MgSiSe3 (R-3) / PBE0@PBE / computed bandgap: 2.17 eV
tetragonal Hf1 Ni2 Sn2 Zr1 (P-4m2, no. 115) / TPSS / computed bandgap: 0.39 eV
tetragonal ordered AlP0.5Sb0.5 (P-4m2, no. 115), +2.4% uniaxial deformation along [110], cell otherwise fixed / GW (G₀W₀@PBE) / computed bandgap: 1.16 eV
antiperovskite Sr3NSb (Pm-3m, no. 221) / DFT-HSE06 / computed bandgap: 0.93 eV [observed: band gap = 1.15 eV (powder, diffuse reflectance)]